First-principles data

crystal  space group  case  experiment  method  result
SrAg2GeS4  I222  -  SrAg2GeS4 (tetragonal, I-42m): density = 4.688 g/cm³ (calculated from X-ray cell)  r2SCAN+rVV10  D_calc 4.73 g/cm^3; cohesive energy of the solid 3.97 eV/atom
triclinic FeVO4  P-1  -  bulk modulus = 80 GPa (give or take 4, by x-ray diffraction under pressure, on a single crystal)  r2SCAN+U+rVV10  bulk elastic modulus 92 GPa
LaScZr2S6  C2/m  -  -  DFT (r2SCAN)  G 43 GPa; tensile modulus 106 GPa
Hf24ZrSi7O64  P-42m  -  -  DFT (r2SCAN)  formation energy per atom -3.61 eV/atom
NaBiTe2  C2/c  -  -  HSE06 with spin-orbit coupling  difference between the direct and fundamental band gaps (HSE06+SOC) 0.10 eV; HSE06 energy gap without minus with spin-orbit interaction 0.64 eV
Ti5V4C6  P21/m  -  -  DFT (r2SCAN)  G 130 GPa; tensile modulus 318 GPa
CaNi4B  P6/mmm  (10-11)-oriented surface, treated as non-magnetic  -  DFT (r2SCAN)  vacuum work function 3.59 eV
Ag17PdF9  P3m1  -  -  DFT (r2SCAN)  formation energy per atom -0.83 eV/atom